First-principles data

| Compound | Space group | Case | Functional | Remark | Result | lab value |
|---|---|---|---|---|---|---|
| rhombohedral Al2 Cd3 Se6 | R3 | - | DFT (PBEsol) | - | volume 26.9 Å³ per atom | - |
| tetragonal Ga5 In1 Sb6 | P-4m2 | - | PET-MAD-S 1.6 (machine-learned potential) | - | elastic constant C44 34.77 GPa; Poisson's ratio (Hill average) 0.260; Vickers hardness (empirical estimate) 4.043 GPa; longitudinal speed of sound in a polycrystal 3.866 km/s; transverse speed of sound in a polycrystal 2.201 km/s; elastic Debye temperature 234.7 K | - |
| CaIn2O4 | Cmcm | - | SevenNet-l3i5+D3(BJ) (machine-learned potential) | - | lowest optical phonon at the zone centre (negative if imaginary) 51.55 cm⁻¹ | - |
| anatase TiO2 | I41/amd | - | GFN1-xTB (tight binding) | - | lowest optical phonon at the zone centre (negative if imaginary) -75.34 cm⁻¹ | - |
| L1₂-ordered Pd3Ag | - | -0.75% biaxial strain in the (001) plane | DFT-LDA | doubtful | mean Fermi velocity 3.036 10⁵ m/s | - |
| orthorhombic Ir1 O4 Pd1 | Cmmm | - | LDA+SOC | - | density of states within about 0.2 eV of the Fermi level 0.785 states/eV per atom; largest spin moment on one atom 0.000 μB | - |
| cubic Br3 Sc1 | Pm-3m | - | EV93 | - | mean electronic relative permittivity 4.090; long-wavelength refractive index (mean over directions) 2.022; birefringence (extraordinary less ordinary index) 0.000 | - |
| tetragonal Cr1 Ni5 | P4/mmm | - | DFT (PBEsol) | - | bulk modulus 241 GPa | - |
| monoclinic Au1 Co1 Na2 O4 | Cm | - | HSE12s | - | mean electron effective mass 1.43 electron masses | - |
| ilmenite NiTiO3 | - | -1.5% uniaxial strain along [0001] | HSE06 hybrid DFT | not the ground state; without LO-TO splitting | highest zone-center phonon frequency 725 cm⁻¹ | unstrained NiTiO3 (R-3): highest zone-centre phonon = 705 cm⁻¹ (powder, Raman spectroscopy) |
| Co5Al4Ge | P4/mmm | - | DFT (PBEsol) | - | formation energy -0.52 eV per atom | - |
| orthorhombic Au1 Nb1 Pd1 | Cmme | - | HISS | - | density of states within about 0.2 eV of the Fermi level 0.413 states/eV per atom | - |
| trigonal Al1 Bi1 H1 Rb1 | P3m1 | - | HISS+SOC | - | computed band gap 0.99 eV | - |
| hexagonal As1 Ga1 La2 Ni2 | P-6m2 | - | HSE06 hybrid DFT | - | density of states within about 0.2 eV of the Fermi level 0.534 states/eV per atom | - |
| CuPN2 | I-42d | -0.8% biaxial strain in the (110) plane | r²SCAN+D3(BJ) | - | energy relative to the unstrained cell 1.682 meV/atom; mean in-plane stress, positive in tension -3.595 GPa | - |
| monoclinic Cd1 Hg1 Mg2 Te6 Zn2 | P2 | +2.4% biaxial strain in the (001) plane, other dimensions held | HSE06 hybrid DFT | without LO-TO splitting | highest zone-center phonon frequency 248 cm⁻¹ | - |